Computed values

HSE06+D3(BJ) gives ordered Mg$_{0.25}$Cd$_{0.5}$Zn$_{0.25}$O in Amm2, orthorhombic a theoretical minimum direct band gap of 1.910 eV.
GW (G0W0 from PBE) predicts that ordered In$_{0.25}$Ga$_{0.25}$Al$_{0.5}$N in Pm, monoclinic has a theoretical minimum direct band gap of 2.689 eV.
DFT-LDA predicts that ordered Hg$_{0.5}$Zn$_{0.5}$SnO$_{2}$ in P4mm, tetragonal (remark: doubtful: the gap is so narrow that the bands may be crossed or inverted) has a theoretical minimum direct band gap of 0.165 eV.
HSE06 hybrid DFT predicts that ordered PbTe$_{0.5}$Se$_{0.5}$ in P4/mmm, tetragonal has a theoretical minimum direct band gap of 0.584 eV. When PbTe0.5Se0.5 (alloy, Fm-3m) is measured, the band gap is 0.3 eV (300 K, optical gap).
r2SCAN meta-GGA gives GeSi$_{5}$ in Imm2, orthorhombic (+2.4% [100]/[001] shear strain) a theoretical minimum direct band gap of 1.266 eV.
SCAN gives ordered In$_{0.25}$Ga$_{0.75}$Te in P3m1, trigonal a theoretical minimum direct band gap of 0.658 eV.
PBE+D3(BJ) gives bismuth selenide chloride in Pnma, orthorhombic a theoretical minimum direct band gap of 1.729 eV.
LAK predicts that BaSr2Hf3O9 in P-3m1 has a theoretical minimum direct band gap of 4.767 eV.
r2SCAN meta-GGA gives HgZn$_{2}$SeTe$_{2}$ in P3m1, trigonal (remark: doubtful: the gap is so narrow that the bands may be crossed or inverted) a theoretical minimum direct band gap of 0.129 eV.
GLLB-SC predicts that spinel tritin tetranitride (external pressure of 9 GPa) has a theoretical minimum direct band gap of 1.969 eV. Measurements on Sn3N4 (γ, spinel, Fd-3m) at ambient pressure find a band gap of 1.55 eV.
HSE06@PBE predicts that ordered In$_{0.25}$Ga$_{0.75}$Se$_{0.75}$S$_{0.25}$ in P3m1, trigonal (-2.4% biaxial strain parallel to (0001), zero out-of-plane strain) has a theoretical minimum direct band gap of 1.890 eV.
DFT (PBEsol) predicts that Mg$_{2}$Cd$_{4}$Se$_{3}$Te$_{3}$ in P3m1, trigonal (under uniaxial strain of -2.4% in the [11$\bar{2}$0] direction) has a theoretical minimum direct band gap of 0.309 eV.